Q: What does HSE06@PBE give for neutral antisite gallium on the indium sublattice (Ga_{In}) (site 1 of 3) in In₃Ga₂AlN₆ (space group Cm) (supercell size: 36 atoms)?
A: The calculated largest spacing between adjacent energy levels near the Fermi level is 1.827 eV and the calculated occupied-unoccupied gap is 1.827 eV.

Q: What does DFT-PBEsol give for the neutral antimony vacancy (V_{Sb}) in Al₈P₄Sb₃As (space group R3m) (supercell size: 32 atoms) (remark: doubtful)?
A: The total magnetization of the cell is 0.334 Bohr magnetons and the largest on-site spin moment is 0.025 Bohr magnetons.

Q: What does DFT-PBEsol give for Cs2TiPCl (space group P-6m2)?
A: The lattice constant a is 4.252 Å, the c is 11.42 Å, the calculated density is 3.529 g/cm^3, the avg. NN distance r_NN is 2.985 Å and the shortest interatomic contact is 2.455 Å.

Q: What does PET-OMAD-S (machine-learned potential) give for the HfZrC₂(110) surface (space group P4/mmm) (4.6 Å thick film)?
A: The γ_surf is 1.84 J/m2.

Task: estimate the DFT-PBE result for the LaB₆(110) surface (space group Pm3̄m) (5.9 Å thick film).
Answer: calculated E_gap 0.00 eV

Task: estimate the DFT (LDA) result for the neutral chromium vacancy (V_{Cr}) in NaCrSe₂ (space group R3̄m) (supercell size: 28 atoms).
Answer: total magnetization of the cell 15.03 Bohr magnetons and largest on-site spin moment 3.086 Bohr magnetons

Q: What does SCAN give for neutral hydrogen at an interstitial site (Hᵢ) in rutile-type MgF₂ (F-rich case, periodic cell with 24 atoms) (remark: doubtful: it includes the strain energy of another functional's geometry)?
A: The energy of formation is 3.02 eV.

Q: What does DFT-PBE give for the (010) surface of Nb2SC (space group Imm2) (4.8 Å film)?
A: The avg. NN distance r_NN is 2.244 Å, the slab thickness between the outermost nuclei is 3.215 Å and the shortest interatomic contact is 2.089 Å.

Task: estimate the DFT-PBEsol result for the B2 FeRh(110) surface (12.6 Å thick film) (remark: doubtful).
Answer: density of states N(E) averaged over approximately E_F ± 0.2 eV 0.933 states/eV per atom

Task: estimate the PBE+D3(BJ) result for an ultrathin sheet of BiSb₃Se₂Te₄ (space group Cm) (1-layer-thick film).
Answer: IP 4.99 eV

Q: What does hybrid DFT (HSE06) give for a neutral O vacancy (next to 1 Ge and 2 Sn) in SnGeO4 (space group Cmmm) (24-atom cell) (remark: doubtful)?
A: The calculated largest spacing between adjacent energy levels near the Fermi level is 2.418 eV.

As measured, CrF3 (R-3c) has an ordered moment of 3 μB (for Cr, 4.2 K).
Q: What does DFT (r2SCAN) give for CrF3 (space group R-3c)?
A: The largest on-site spin moment is 2.413 Bohr magnetons.

Task: estimate the DFT-PBEsol result for CsRb₃H₄ (space group Pm3̄m).
Answer: bulk modulus K 12 GPa

Experiment gives bulk KO3Cl (P21/m) a band gap of 8.0 eV (reflection and photoemission yield spectra).
Task: estimate the HSE06@PBE result for the monoclinic KO₃Cl(010) surface (16.8 Å thick film).
Answer: calculated E_gap 6.92 eV

Task: estimate the revPBE result for the (11-20) surface of PdNiAl3 (space group P3m1) (8.1 Å film).
Answer: density of states N(E) averaged over approximately E_F ± 0.2 eV 0.388 states/eV per atom

Q: What does DFT-PBE give for neutral interstitial oxygen (Oᵢ) in SiO₂ (space group I4̄) (supercell size: 36 atoms)?
A: The largest displacement magnitude among host-lattice atoms is 1.074 Å.

Experiment gives ZnSnP2 (chalcopyrite, I-42d) an electron affinity of 4.25 eV.
Q: What does PBE0@PBE give for the (110) surface of chalcopyrite ZnSnP2 (space group I-42d) (8.0 Å film)?
A: The electron affinity χ is 3.96 eV.

Experimentally, HgSe (F-43m) has a = 6.09 Å (cubic).
Task: estimate the DFT (r2SCAN) result for tiemannite (HgSe).
Answer: lattice constant a 6.183 Å

Q: What does DFT (LDA) give for the Cd₂HgSTe₂(010) surface (space group Imm2) (8.9 Å thick film)?
A: The γ_surf is 0.31 J/m2.

Task: estimate the DFT-PBEsol result for a substitutional lead impurity at the chromium site (Pb_{Cr}) in LiCrS₂ (space group C2/m) (1 out of 8) (remark: doubtful: the moment doesn't fit the electron count, so bands are partly filled on this k-mesh).
Answer: total magnetization of the cell 2.886 Bohr magnetons and largest on-site spin moment 2.712 Bohr magnetons

Q: What does DFT-PBEsol give for Fe2VN3 (space group P3m1)?
A: The density of states N(E) averaged over approximately E_F ± 0.4 eV is 0.709 states/eV per atom, the spin polarisation of the electronic states near the Fermi level is 11.19 % and the largest on-site spin moment is 0.327 Bohr magnetons.

Q: What does DFT-PBEsol give for neutral hydrogen at an interstitial site (Hᵢ) in Mg₂GeSiN₄ (space group Pc) (supercell size: 32 atoms)?
A: The largest displacement magnitude among host-lattice atoms is 0.068 Å.

Experimentally, the (111) surface of Ag (Fm-3m) has a work function of 4.46 eV ((111) face).
Task: estimate the PBE+D3(BJ) result for the (111) surface of Ag (space group Fm-3m) (4.8 Å film).
Answer: workfunction 4.45 eV

Task: estimate the r²SCAN+D3(BJ)-ATM result for GaI3O9 (space group P63) (remark: doubtful).
Answer: hole eff. mass (directional harmonic avg.) 4.495 m_0